DFT results

Q: What does PBEsol give for the (100) face of rutile hafnium oxide (7.3 Å thick layer)?
A: The CBM depth below vacuum is 3.94 eV.
As measured, HfO2 (phase not stated) has an electron affinity of 2.7 eV.

Task: estimate the PBEsol result for the Vac<sub>Te</sub>[0] defect in TeSO<sub>6</sub> in #148 (32-atom cell, chemical potentials of the pure elements) (remark: doubtful).
Answer: defect formation enthalpy ΔH<sub>f</sub> 9.29 eV

Task: estimate the PBEsol result for the (001) face of lead selenite (PbSeO<sub>3</sub>) in #11 (6.4 Å thick layer).
Answer: calculated band gap E<sub>g</sub> 3.70 eV
When bulk PbSeO3 (P21/m) is measured, the band gap is 3.17 eV.

Q: What does PBE give for the (110) face of zinc-blende hafnium carbide (7.1 Å thick layer) (remark: doubtful: it includes the strain energy of another functional's geometry)?
A: The surface energy σ is 1.99 J/m2.
When HfC (phase not stated) is measured, the mean surface energy is 2.13 J/m² (1723 K, multiphase equilibrium).

Q: What does PBE give for the (001) surface of Mn in Fm-3m (3.5 Å film) (remark: doubtful)?
A: The mean nearest-neighbour distance is 2.275 angstrom, the slab thickness d between the centres of the outermost atoms is 1.448 angstrom and the shortest interatomic distance is 2.275 angstrom.

Task: estimate the GFN1-xTB (tight binding) result for a 2D sheet of B<sub>6</sub>PN<sub>5</sub>.
Answer: mean 2D Young's modulus 219.3 N/m

Q: What does r²SCAN give for the (10-10) face of AlSc<sub>2</sub>N<sub>3</sub> in #164 (10.8 Å thick layer) (remark: doubtful: it includes the strain energy of another functional's geometry)?
A: The surface energy σ is 3.22 J/m2.

Q: What does HSE06 give for zinc-blende tin carbide?
A: The calculated band gap E<sub>g</sub> is 1.48 eV.

Q: What does HSE06@PBE give for the (100) face of orthorhombic magnesium germanium nitride (13.9 Å thick layer)?
A: The calculated band gap E<sub>g</sub> is 2.55 eV.
In the lab, MgGeN2 (Pna21) shows a band gap of 4.28 eV (film, optical transmittance).

Task: estimate the BLYP result for chromium tetraboride (CrB<sub>4</sub>) in #71.
Answer: density of states within about 0.2 eV of the Fermi energy 0.104 states/eV per atom

Task: estimate the PBE result for the (001) surface of diamond cubic Si in Fd-3m (4.1 Å film, hydrogen-capped) (remark: doubtful: it includes the strain energy of another functional's geometry).
Answer: γ (relative to bulk and molecular H<sub>2</sub>) 0.493 J/m2

Q: What does HSE03 give for a 2D sheet of Hf<sub>2</sub>N<sub>2</sub>ClBr in #160 (3L) (remark: doubtful)?
A: The CBM depth below vacuum is 3.92 eV.

Task: estimate the r²SCAN result for the Vac<sub>Zr</sub>[0] defect in ZrSiO in #129 (24-atom host supercell).
Answer: average displacement of first-nearest-neighbor atoms away from the defect site 0.186 angstrom and maximum host-atom displacement Δr<sub>max</sub> 0.210 angstrom

Task: estimate the LAK result for In substituting for Hg (next to 3 Se and 1 Te) in Hg2SeTe in R3m (1 in 14) (remark: doubtful: it includes the strain energy of another functional's geometry).
Answer: energy of substitution -1.13 eV

Q: What does optB86b-vdW give for Bi<sub>3</sub>V<sub>6</sub>Sb in #160 (remark: doubtful: it includes the strain energy of another functional's geometry)?
A: The E<sub>form</sub> is 0.08 eV/atom.

Q: What does PET-OMAD-S+D3(BJ) (machine-learned potential) give for In<sub>6</sub>P<sub>3</sub>Sb<sub>2</sub>As in #157?
A: The bulk modulus is 58 GPa.

Q: What does LDA give for the C<sub>S</sub>[0] defect in zirconium carbosulfide MAX phase in #194 (32-atom cell, chemical potentials of the pure elements) (remark: doubtful: it includes the strain energy of another functional's geometry)?
A: The defect formation enthalpy ΔH<sub>f</sub> is 4.81 eV.

Q: What does PBE give for Ti<sub>2</sub>CN in #166?
A: The cell volume per atom is 9.9 Å³ per atom.

Q: What does LDA give for the (010) face of BiSb<sub>3</sub>S<sub>2</sub>Te<sub>4</sub> in #8 (4.2 Å thick layer)?
A: The mean nearest-neighbour distance is 2.617 angstrom, the slab thickness d between the centres of the outermost atoms is 4.041 angstrom and the shortest interatomic distance is 2.406 angstrom.

Task: estimate the LDA result for WSSe in #164.
Answer: cell volume per atom 18.3 Å³ per atom

Q: What does PBE give for the Ge<sub>Ga</sub> defect in GaBSb<sub>2</sub> in #160 (14.3% Ge doping)?
A: The unit cell dimension a is 4.046 angstrom, the unit-cell parameter c is 20.36 angstrom, the ⟨d⟩ from the doped site to its 4 NNs is 2.644 angstrom and the relative change in volume per atom is 0.481 %.

Q: What does PBEsol give for the Sc<sub>Lu</sub> defect in YLuO<sub>3</sub> in #156 (site fraction 1/6)?
A: The unit cell dimension a is 3.572 angstrom, the unit-cell parameter c is 5.716 angstrom, the ⟨d⟩ from the doped site to its 4 NNs is 2.046 angstrom and the relative change in volume per atom is -0.628 %.

Q: What does LDA give for the Al<sub>Ge</sub>[0] defect in AlTi<sub>4</sub>GeC<sub>2</sub> in #187 (32-atom supercell, -1.2% in-plane biaxial strain, (0001)-oriented in the ordered crystal's frame, pure-element reservoirs) (remark: doubtful: it includes the strain energy of another functional's geometry)?
A: The defect formation enthalpy ΔH<sub>f</sub> is 0.44 eV.

Task: estimate the PBEsol result for ordered ZnTe<sub>0.75</sub>Se<sub>0.25</sub> in #215.
Answer: cell volume per atom 26.5 Å³ per atom